{"compound": "hexagonal close-packed Na(0001)", "system": "15.5 Å thick film", "method": "PBEsol+D3(BJ)", "surface energy [J/m²]": 0.36, "lab value": "Na (Im-3m): mean surface energy = 0.28 J/m²"}
{"compound": "PtCu(10-11)", "space_group": "R-3m", "system": "9.2 Å thick film", "method": "SevenNet-0 (machine-learned potential)", "surface energy [J/m²]": 1.57}
{"compound": "Ga2Al5As5Sb2", "space_group": "R3m", "system": "neutral Sb-on-As antisite (site 5 of 5), 42-atom cell, from the pure elements", "method": "DFT (LDA)", "remark": "doubtful: it includes the strain energy of another functional's geometry", "formation energy [eV]": 0.55}
{"compound": "SrCd2As2(10-11)", "space_group": "P-3m1", "system": "6.8 Å thick film", "method": "HSE06@PBE", "ionization potential [eV]": 4.23}
{"compound": "HfNbMo2Co4Si4", "space_group": "Pm", "method": "DFT (LDA)", "energy of mixing from NbMoCo2Si2 and HfMoCo2Si2 in the Pmn21 structure [meV/atom]": -0.843}
{"compound": "CaCu5-type YCo5", "method": "DFT (PBEsol)", "density of states within about 0.4 eV of the Fermi level [states/eV per atom]": 1.452, "spin polarisation near the Fermi level [%]": -65.99, "largest spin moment on one atom [μB]": 1.459, "lab value": "ordered moment = 1.77 μB (for Co, polarized neutron diffraction)"}
{"compound": "Ti2CN", "space_group": "R-3m", "system": "(10-10) surface, 3.5 Å film", "method": "DFT (r2SCAN)", "density of states within about 0.2 eV of the Fermi level [states/eV per atom]": 0.333}
{"compound": "orthorhombic PdS2", "space_group": "Pbca", "system": "(010) surface, 8.4 Å film", "method": "DFT (PBEsol)", "ionization potential [eV]": 4.99}
{"compound": "Sb2S3", "system": "substitutional I impurity at the S site (6-fold site) in a sheet, biaxial strain ε∥ = -0.5%, I doping level 8.33%", "method": "DFT (PBEsol)", "work function [eV]": 4.62}
{"compound": "skippenite (Bi2Se2Te)", "space_group": "R-3m", "system": "sheet, 3 layers", "method": "vdW-DF-cx", "calculated band gap [eV]": 0.73, "lab value": "bulk Bi2Se2Te (alloy, R-3m): band gap = 0.25 eV (ARPES at 10-80 K)"}
{"compound": "scheelite-type BaWO4", "space_group": "I41/a", "system": "(001) surface, 6.5 Å film", "method": "DFT (PBE)", "mean distance to the nearest neighbour [Å]": 1.958, "distance between the film's outermost nuclei [Å]": 5.015, "shortest distance between two atoms [Å]": 1.785}
{"compound": "Hf3ZrO8", "space_group": "I-42m", "system": "neutral Hf vacancy (site 2 of 2), 24-atom supercell, referenced to the pure elements", "method": "MACE-MPA-0 (machine-learned potential)", "formation energy [eV]": 15.92}
{"compound": "LiGeSi", "space_group": "R3m", "method": "r2SCAN+D3(BJ)-ATM", "density of states within about 0.2 eV of the Fermi level [states/eV per atom]": 0.271, "mean Fermi velocity [10⁵ m/s]": 7.874}
{"compound": "rhombohedral In2O3(0001)", "system": "9.8 Å thick film", "method": "HSE06@PBE", "calculated band gap [eV]": 2.65, "lab value": "bulk In2O3 (corundum (α), R-3c): optical gap = 3.7 eV"}
{"compound": "HfZr2CN2", "space_group": "Imm2", "system": "(010) surface, 6.9 Å film", "method": "PET-OMAD-S (machine-learned potential)", "surface energy [J/m²]": 1.61}
{"compound": "C15 Au2Bi", "system": "neutral Au-on-Bi antisite, supercell size: 24 atoms", "method": "DFT (PBE)", "density of states within about 0.4 eV of the Fermi level [states/eV per atom]": 0.310}
{"compound": "In3Ga5Sb8", "space_group": "Pm", "system": "neutral Sb vacancy (site 6 of 8), 32-atom cell, from the pure elements", "method": "DFT (PBEsol)", "remark": "doubtful: it includes the strain energy of another functional's geometry", "formation energy [eV]": 2.40}
{"compound": "Ge2SiC(11-20)", "space_group": "P3m1", "system": "3.6 Å thick film", "method": "DFT (PBE)", "mean distance to the nearest neighbour [Å]": 1.998, "distance between the film's outermost nuclei [Å]": 2.811, "shortest distance between two atoms [Å]": 1.867}
{"compound": "CuNi3", "system": "(111) thin film, approximately 8 Å thick, with Pt on the outermost Cu sites", "method": "DFT (PBE)", "net magnetic moment [μB per atom]": 0.45}
{"compound": "zinc-blende CdSe", "space_group": "F-43m", "system": "(110) surface, 4.3 Å film", "method": "HSE06@PBE", "calculated band gap [eV]": 2.67, "lab value": "bulk CdSe (zincblende, F-43m): band gap = 1.7 eV (300 K)"}
{"compound": "NaC", "space_group": "Immm", "method": "DFT (PBEsol)", "volume [Å³ per atom]": 17.5, "lab value": "volume = 18.05 Å³/atom (diffraction)"}
{"compound": "AgHF2(11-20)", "space_group": "R-3m", "system": "3.7 Å thick film", "method": "DFT (PBE)", "calculated band gap [eV]": 2.53}
{"compound": "Cd2Be2S3Te(11-20)", "space_group": "P3m1", "system": "3.9 Å thick film", "method": "DFT (PBE)", "electron affinity [eV]": 3.29}
{"compound": "PbSnBr4", "space_group": "C2/m", "system": "ultrathin sheet, 1 monolayer", "method": "PBE0@PBE", "ionization potential [eV]": 7.41}